Simulation summary

r²SCAN run on ordered AuTe0.5S0.5 (Cm) finished: lowest antisite pair formation energy = 1.64 eV
r2SCAN+rVV10 run on PrIrBr (P-3m1), (0001) surface finished: vacuum work function = 4.73 eV
r2SCAN+rVV10 run on Ga2V3O8 (R-3m) (remark: the magnetic order is undecided) finished: total magnetic moment per atom = 0.00 μB/atom
r²SCAN run on VMnGa5 (Cmmm), (110) surface finished: surface energy = 1.12 J m⁻²
HSE run on LaFeTeO6 (P312) finished: calculated energy gap = 3.78 eV
r²SCAN run on LiLaSe2 (P21/c) finished: mean atomic volume = 24.5 Å³/atom
HSE run on rock-salt BaS (Fm-3m) finished: mean atomic volume = 32.9 Å³/atom; vs experiment: volume 32.58 Å³/atom (diffraction)
r2SCAN+rVV10 run on chalcopyrite CuGaTe2, neutral v_Cu defect finished: vacancy-induced Δμ_tot = 0.00 μ_B
r2SCAN+U run on BeCr2O4 (Pnma), (101) surface finished: surface energy = 2.13 J m⁻²
r²SCAN run on Ti32Ge4Si28O (P1), no spin finished: mean atomic volume = 14.8 Å³/atom
r2SCANh run on MnGaSi (I4/mmm) finished: mean atomic volume = 13.1 Å³/atom
r²SCAN run on Ta2Co (I4/mcm) finished: formation enthalpy = -0.18 eV per atom
G₀W₀@r2SCAN run on Na3AlTe3 (P21/c), start: r²SCAN finished: lowest direct QP gap from one-shot GW starting from r2SCAN = 3.86 eV, difference between the direct and fundamental band gaps (G0W0 from r2SCAN) = 0.12 eV
r²SCAN run on NaGe2N3 (Cmc21) finished: theoretical density = 4.76 g/cm3, E_hull (compound itself excluded from the hull) = -124 meV atom⁻¹, energy of cohesion = 4.19 eV per atom
r²SCAN run on PuFeAl4(101) surface (Pmma) finished: surface energy = 1.56 J m⁻²
RPBE run on Y2Mn5Co12 (R-3m), (10-11) surface finished: Ead of O using RPBE = -1.255 eV
HSE run on CaTi2SnO6 (Amm2) finished: calculated energy gap = 2.99 eV
r²SCAN run on benitoite-type BaSnSi3O9(10-11) surface (remark: perhaps lowered by a distortion) finished: surface energy = 1.48 J m⁻²
r²SCAN run on β-CdP2(101) surface finished: surface energy = 0.72 J m⁻²
r²SCAN run on Al2CS(0001) surface (R-3m) finished: valence band maximum below the vacuum level = 5.84 eV
r2SCAN+D4 run on BiSbOS2(001) surface (P4/nmm) finished: valence band maximum below the vacuum level = 4.80 eV
r²SCAN run on IrNb15N16 (Fmm2) finished: theoretical density = 8.77 g/cm3, E_hull (compound itself excluded from the hull) = 161 meV atom⁻¹, energy of cohesion = 6.76 eV per atom, total density of states (TDOS) at EF = 0.20 per eV per atom
an optimally tuned hybrid with spin-orbit coupling run on NASICON-type PbTi4(PO4)6 finished: calculated energy gap = 5.61 eV
r2SCAN+U, harmonic run on ScPO4 (Pnma) finished: r2SCAN+U frequency of the lowest zone-center optical mode (imaginary reported as negative) = 66 cm⁻¹, highest zone-centre mode frequency from r²SCAN+U, neglecting LO–TO splitting = 1244 cm⁻¹, lowest phonon frequency at cell-doubling wave vectors (r2SCAN+U, negative if imaginary) = 44 cm⁻¹, largest imaginary phonon frequency (r2SCAN+U, reported as negative, 0 if none) = 0 cm⁻¹, upper limit of the r²SCAN+U phonon spectrum = 1252 cm⁻¹, r²SCAN+U mean phonon frequency ⟨ω⟩ = 497 cm⁻¹